Q: What does hybrid DFT (HSE06) give for monoclinic NiGe (C2/m) (biaxial ε_∥ = +1%, (001) plane)?
A: The volume is 13.3 Å³/atom.
Measurements on unstrained NiGe (Pnma) find a volume of 13.40 Å³/atom (diffraction).

Task: estimate the DFT-PBEsol result for orthorhombic Fe₃Rh₂PdNi₆ (Pmm2).
Answer: volume 11.6 Å³/atom

Q: What does DFT (r2SCAN) give for monoclinic LaWO₄ (C2/c)?
A: The volume is 13.6 Å³/atom.

Task: estimate the DFT (r2SCAN) result for trigonal Co₇Ni₂ (P3̄1m).
Answer: volume 10.7 Å³/atom

Task: estimate the DFT (r2SCAN) result for cubic Ba₂UPbO₆ (Fm3̄m).
Answer: volume 18.0 Å³/atom

Task: estimate the DFT-PBEsol result for rhombohedral H₆VO₃F₃ (R3m) (at p = 1.5 GPa).
Answer: volume 8.7 Å³/atom

Q: What does SevenNet-l3i5 (machine-learned potential) give for hexagonal UNi₆Ge₆ (P6/mmm)?
A: The volume is 14.1 Å³/atom.

Task: estimate the DFT (LDA) result for hexagonal ZrTe₂ (P6₃mc).
Answer: volume 28.3 Å³/atom

Task: estimate the GFN1-xTB (tight binding) result for rhombohedral Ti (R3̄m) (+1.6% [11̄00] uniaxial strain).
Answer: volume 18.4 Å³/atom
When unstrained Ti (P63/mmc) is measured, the volume is 17.66 Å³/atom (diffraction).

Task: estimate the PET-OMat-S (machine-learned potential) result for monoclinic Al₃Te₂Se₂ (C2/m).
Answer: volume 24.1 Å³/atom

Q: What does MACE-MPA-0 (machine-learned potential) give for hexagonal MgLu₂B₆ (P6/mmm) (P6/mmm chemical order, 33% hetero-pairs)?
A: The volume is 10.7 Å³/atom.

Q: What does rVV10 give for cubic NbS₂ (Pa3̄)?
A: The volume is 19.4 Å³/atom.

Q: What does DFT-PBEsol give for Ru4Cu (Immm) (+2.4% biaxial strain in the (001) plane)?
A: The volume is 13.5 Å³/atom.

Task: estimate the DFT (r2SCAN) result for monoclinic KRuO₃ (P2₁/c) (biaxial ε_∥ = +0.5%, (001) plane).
Answer: volume 19.4 Å³/atom

Task: estimate the PET-OMat-S (machine-learned potential) result for monoclinic Zr₄RuSi₄ (C2/m).
Answer: volume 17.3 Å³/atom

Q: What does DFT (r2SCAN) give for tetragonal Ru₂CoNiAl₄ (I4̄m2)?
A: The volume is 12.5 Å³/atom.

Task: estimate the r²SCAN+rVV10 result for face-centered cubic Ar (at p = 4 GPa).
Answer: volume 25.3 Å³/atom

Task: estimate the DFT-PBEsol result for monoclinic Ge₆Se₅Te (C2/m) (+1% [010] uniaxial strain).
Answer: volume 22.2 Å³/atom

Q: What does DFT (r2SCAN) give for cubic LiCu₄In (F4̄3m)?
A: The volume is 13.9 Å³/atom.

Q: What does PET-OMAD-S (machine-learned potential) give for Pb4SSe2Te (F222) (+3% biaxial strain in the (110) plane)?
A: The volume is 30.2 Å³/atom.

Q: What does optPBE-vdW give for tetragonal AgCuMgSiSe₄ (I4̄)?
A: The volume is 24.5 Å³/atom.

Task: estimate the hybrid DFT (HSE06) result for rhombohedral Zr₂Al₃Ni (R3̄m).
Answer: volume 16.5 Å³/atom

Task: estimate the DFT (r2SCAN) result for D0a NbPt₃ (biaxial ε_∥ = +0.5%, (100) plane).
Answer: volume 15.8 Å³/atom
As measured, unstrained NbPt3 (P21/m) has a volume of 15.35 Å³/atom (diffraction).

Task: estimate the MS1 result for rhombohedral B₅NAs₂Sb₂ (R3m).
Answer: volume 14.2 Å³/atom